Simulation summary

Q: What does MACE-MPA-0 (machine-learned potential) give for MgCdAlGa3O8 [R3m] (remark: without LO-TO splitting)?
A: The highest phonon wavenumber at q = 0 (without LO–TO splitting) is 720 cm-1.

Q: What does GGA-PBEsol give for cubic zinc sulfide (-2% uniaxial strain along [111])?
A: The volume per atom is 19.0 Å3/atom.
In experiments on unstrained ZnS (F-43m), the volume is 19.09 Å³/atom (diffraction).

Q: What does GGA-PBE give for HfPtSi [No. 216]?
A: The lattice parameter a is 6.096 Å, the density is 11.78 g/cm^3, the mean NN distance is 2.640 Å, the shortest Hf–X distance (X in the first shell) is 2.640 Å and the distance from hafnium to the furthest atom in its first coordination sphere is 2.640 Å.

Q: What does GW (G₀W₀@PBE) give for löllingite (iron diarsenide)?
A: The calculated band gap Eg is 0.51 eV.
In experiments on it, the band gap is 0.22 eV.

Task: estimate the GGA-PBE result for C2HfNb [No. 47].
Answer: volume per atom 11.9 Å3/atom

Task: estimate the GGA-PBE result for cubic barium stannate (remark: without LO-TO splitting).
Answer: highest phonon wavenumber at q = 0 (without LO–TO splitting) 552 cm-1
Experimentally, BaSnO3 (Pm-3m) has a highest zone-centre phonon of 723 cm⁻¹ (cubic perovskite, single crystal, LO3 mode, flux-grown, far-IR spectroscopy).

Task: estimate the GGA-PBE result for zinc-blende gallium phosphide (+1.6% biaxial strain in the (001) plane).
Answer: density 3.939 g/cm^3, mean NN distance 2.398 Å, shortest P–X distance (X in the first shell) 2.398 Å, distance from phosphorus to the furthest atom in its first coordination sphere 2.398 Å and out-of-plane strain ε⊥ for the (001) orientation -1.338 %
When unstrained GaP (cubic -43m, F-43m) is measured, the density is 4130 kg/m³, or 4.13 g/cm³.

Task: estimate the GGA-PBE result for MgSeTe4Zn4 [No. 44] (-1.2% uniaxial strain along [001]).
Answer: distance from magnesium to the furthest atom in its first coordination sphere 2.780 Å and mean transverse normal strain 0.438 %

Q: What does rigid-ion Morse (force field) give for scandium oxide [No. 167]?
A: The modulus of rigidity (Hill average) is 99.19 GPa, the polycrystalline Young's modulus (Hill) is 256.7 GPa, the C11 is 339.5 GPa, the C12 is 149.8 GPa, the C13 is 146.9 GPa and the C33 is 306.0 GPa.
Experimentally, Sc2O3 (cubic, Ia-3) has a shear modulus of 90 GPa (293 K) and a Young's modulus of 200 GPa.

Task: estimate the GGA-PBE result for GeSiO4 [Cmmm] (-1% biaxial strain in the (100) plane).
Answer: energy relative to the unstrained structure 3.908 meV/atom and average in-plane normal stress (+ tensile, − compressive) -6.694 GPa

Q: What does MACE-MPA-0 (machine-learned potential) give for Al2NP [No. 115] (Pm order with 67% unlike pairs)?
A: The energy relative to the R3m ordering is -59.51 meV/atom.

Q: What does CHGNet 0.3.0 (machine-learned potential) give for Li2TaNbO6 [R-3]?
A: The C44 is 91.15 GPa, the Hill-averaged Poisson ratio is 0.246, the polycrystalline longitudinal elastic wave velocity vl is 6.307 km s⁻¹, the isotropic aggregate VS is 3.660 km s⁻¹ and the Debye temperature (elastic) is 542.3 K.

Q: What does LDA give for TaZr [No. 166]?
A: The volume per atom is 19.3 Å3/atom.

Q: What does MS2 give for Mn3O8Ru [No. 6] (+0.8% uniaxial strain along [100]) (remark: not the ground state)?
A: The calculated band gap Eg is 0.00 eV.

Q: What does GGA-PBEsol give for GaIn3Sb4 [No. 215]?
A: The volume per atom is 33.1 Å3/atom.

Q: What does PBE+U give for C4GdLuRu2 [No. 51]?
A: The heat of formation is -0.11 eV atom⁻¹.

Q: What does GGA-PBEsol give for HfZr3O8 [Amm2] (remark: doubtful)?
A: The direction-averaged hole mass mh (harmonic mean) is 1.507 mₑ.

Task: estimate the GGA-PBEsol result for BaFe2HfO6 [P4/mmm] (remark: doubtful).
Answer: total magnetic moment per atom 0.41 μB/atom

Task: estimate the r²SCAN result for NbO6Pb2Y [No. 123].
Answer: heat of formation -2.38 eV atom⁻¹

Task: estimate the PW91 result for CdFe2O6Sr3 [No. 12].
Answer: average DOS within approximately ±0.4 eV of the Fermi level 0.293 states/eV per atom, spin polarization ratio near the Fermi energy -54.52 % and maximum site-projected spin moment 3.096 μ_B

Q: What does rev-vdW-DF2 give for AsClMn2 [No. 99] (remark: not the ground state)?
A: The heat of formation is -0.06 eV atom⁻¹.

Task: estimate the PET-OMat-S (machine-learned potential) result for Ba2PbSb2 [No. 36] (remark: without LO-TO splitting).
Answer: highest phonon wavenumber at q = 0 (without LO–TO splitting) 125 cm-1

Q: What does r²SCAN give for HgS6Se2Zn7 [No. 8] (remark: doubtful: it includes the strain energy of another functional's geometry)?
A: The heat of formation is -0.84 eV atom⁻¹.

Q: What does r2SCANh give for lithium gallate [No. 194]?
A: The calculated band gap Eg is 3.97 eV.
Measurements on LiGaO2 (orthorhombic, Pna21) find a band gap of 5.6 eV.